Calculated properties

Formula, Symmetry, Case, measured, Functional, Remark, Result
antiperovskite Rb3AuO, -, "neutral oxygen monovacancy, 40-atom simulation cell", -, B1WC, -, calculated widest gap near the Fermi level 0.389 eV; net spin moment of the cell 0.000 μB; largest spin moment on one atom 0.000 μB
stannite Cu2ZnGeS4, -, "bismuth incorporated on the copper sublattice, site fraction 1/10", "undoped Cu2ZnGeS4 (stannite, I-42m): band gap 2.25 eV (300 K, direct)", GAM, -, calculated widest gap near the Fermi level 0.611 eV; calculated gap between filled and empty levels 0.000 eV
orthorhombic ZnSiN2, -, "bromine incorporated on the nitrogen sublattice (site 1 of 2), 12.5% Br-doped", -, AM05, "doubtful: the cells may differ in a second way, such as a distortion that only some of them made, so their differences needn't come from the stated change", calculated widest gap near the Fermi level 1.459 eV; calculated gap between filled and empty levels 0.954 eV
ordered Sn0.125Ge0.25Si0.625, Pmm2, -, -, r2SCAN meta-GGA, -, calculated widest gap near the Fermi level 0.481 eV; calculated gap between filled and empty levels 0.481 eV
delafossite YCuO2, R-3m, "titanium incorporated on the yttrium sublattice, site fraction 1/7", undoped YCuO2 (phase not stated): optical gap 3.5 eV, HISS, doubtful, calculated widest gap near the Fermi level 3.649 eV
Ag2VAsO6, P-1, "Ti substituting for V, 1 in 4", -, HSE06 hybrid DFT, -, calculated widest gap near the Fermi level 2.007 eV; calculated gap between filled and empty levels 1.236 eV; net spin moment of the cell 1 μB; largest spin moment on one atom 0.424 μB
chalcopyrite CuGaSe2, -, -, band gap 1.68 eV (chalcopyrite), HSE06 hybrid DFT, -, calculated widest gap near the Fermi level 1.358 eV; calculated gap between filled and empty levels 1.358 eV
MnTiVSe4, P1, -, -, HSE06 hybrid DFT, -, calculated widest gap near the Fermi level 0.912 eV; calculated gap between filled and empty levels 0.912 eV; largest spin moment on one atom 4.515 μB
CdGa2O4, Ama2, "chlorine incorporated on the oxygen sublattice (site 1 of 3), site fraction 1/24", "undoped CdGa2O4 (Fd-3m): band gap 3.5 eV (powder, diffuse reflectance)", HSE06 hybrid DFT, -, calculated widest gap near the Fermi level 2.636 eV; calculated gap between filled and empty levels 0.000 eV
ordered Mg0.75Cd0.25O, Cmmm, "gallium incorporated on the cadmium sublattice, site fraction 1/4", -, DFT-LDA, -, calculated widest gap near the Fermi level 1.998 eV; calculated gap between filled and empty levels 0.000 eV
Mg2Cd5STe6, Cm, "neutral tellurium monovacancy (site 3 of 6), 28-atom simulation cell", -, HSE06 hybrid DFT, -, calculated widest gap near the Fermi level 1.659 eV; calculated gap between filled and empty levels 1.659 eV
InGaAl4Sb6, Pm, "neutral indium monovacancy, 48-atom simulation cell", -, HISS, -, calculated widest gap near the Fermi level 0.944 eV; net spin moment of the cell 1 μB; largest spin moment on one atom 0.232 μB
Na3LuCl6, R-3, "neutral Cl interstitial, 30-atom cell", -, r²SCAN50, "doubtful: the cells may differ in a second way, such as a distortion that only some of them made, so their differences needn't come from the stated change", calculated widest gap near the Fermi level 5.554 eV; calculated gap between filled and empty levels 5.554 eV
akimotoite (MgSiO3), -, "manganese incorporated on the silicon sublattice, site fraction 1/8", "undoped MgSiO3 (enstatite, Pbca): band gap 8.8 eV (300 K, normal-incidence specular reflectance)", HSE06 hybrid DFT, -, calculated widest gap near the Fermi level 4.730 eV; calculated gap between filled and empty levels 4.730 eV; net spin moment of the cell 3 μB; largest spin moment on one atom 2.731 μB
GaAl5PAs5, R3, -, -, mTASK, -, calculated widest gap near the Fermi level 2.757 eV; calculated gap between filled and empty levels 2.757 eV
ordered YSc0.75In0.25N2, R3m, -, -, DD-RSH-CAM, -, calculated widest gap near the Fermi level 1.365 eV; calculated gap between filled and empty levels 1.365 eV
α-B, R-3m, -, B (phase not stated): band gap 1.55 eV (298 K), PBE0, -, calculated widest gap near the Fermi level 2.729 eV; calculated gap between filled and empty levels 2.729 eV
Sc6IrO12, R-3, -, -, HSE12, -, calculated widest gap near the Fermi level 2.753 eV; calculated gap between filled and empty levels 2.564 eV; largest spin moment on one atom 1.520 μB
Cd3Zn4O7, Cm, "neutral antisite cadmium on the zinc sublattice (site 1 of 4), 28-atom simulation cell", -, DD-r²SCANH, -, calculated widest gap near the Fermi level 1.808 eV; calculated gap between filled and empty levels 1.808 eV
ordered In0.2Al0.8P0.4As0.6, Imm2, "magnesium incorporated on the aluminum sublattice (site 1 of 4), site fraction 1/12", -, HSE06 hybrid DFT, -, calculated widest gap near the Fermi level 1.829 eV; calculated gap between filled and empty levels 0.000 eV
Nb2O5, C2/m, -, Nb2O5 (phase not stated): band gap 3.4 eV (approximate), r2SCAN meta-GGA, -, calculated widest gap near the Fermi level 3.032 eV; calculated gap between filled and empty levels 3.032 eV
lithium niobite (LiNbO2), -, -, -, DD-RSH-CAM, -, calculated widest gap near the Fermi level 2.652 eV; calculated gap between filled and empty levels 2.652 eV
Cu2SiS3, Cmc2_1, "tellurium incorporated on the sulfur sublattice (next to 3 Cu and 1 Si), site fraction 1/18", undoped Cu2SiS3 (phase not stated): band gap 2.56 eV, HSE06 hybrid DFT, -, calculated widest gap near the Fermi level 2.260 eV; calculated gap between filled and empty levels 2.260 eV
ordered In0.875Ga0.125Se0.75S0.25, P1, "neutral indium monovacancy (site 4 of 7), 32-atom simulation cell", -, HSE06+D3(BJ), -, calculated widest gap near the Fermi level 1.229 eV; calculated gap between filled and empty levels 0.000 eV
Cd7ZnS8, Imm2, "neutral S vacancy (next to 5 Cd and 1 Zn), 32-atom cell", -, HSE06 hybrid DFT, -, calculated widest gap near the Fermi level 0.749 eV; calculated gap between filled and empty levels 0.749 eV
Ba3Ti2PbO9, P-3m1, -, -, DD-RSH-CAM, -, calculated widest gap near the Fermi level 4.407 eV; calculated gap between filled and empty levels 4.407 eV
Mg2Zn4S5Te, P3, "neutral zinc monovacancy (next to 4 S), 36-atom simulation cell", -, vdW-DF-C09, -, calculated widest gap near the Fermi level 2.487 eV; calculated gap between filled and empty levels 0.000 eV
GaAlS3, P1, "neutral Al interstitial, 30-atom cell", -, DFT (PBEsol), -, calculated widest gap near the Fermi level 0.628 eV; calculated gap between filled and empty levels 0.000 eV
CaLaAgSe3, Cmcm, "neutral La vacancy, 36-atom cell", -, HSE06 hybrid DFT, doubtful: the cell's symmetry or starting geometry may have kept it from a lower structure, calculated widest gap near the Fermi level 1.977 eV; calculated gap between filled and empty levels 0.000 eV
ordered ZnS0.25Se0.75, Cm, "neutral antisite sulfur on the selenium sublattice (site 2 of 3), 32-atom simulation cell", -, r2SCAN meta-GGA, -, calculated widest gap near the Fermi level 1.999 eV; calculated gap between filled and empty levels 1.999 eV
Ca2YAgSe4, P2/m, -, -, SOGGA11, -, calculated widest gap near the Fermi level 0.751 eV; calculated gap between filled and empty levels 0.751 eV
Cd4Al15GeAs16S4, R3m, -, -, HSEsol, doubtful, calculated widest gap near the Fermi level 1.082 eV; largest spin moment on one atom 0.026 μB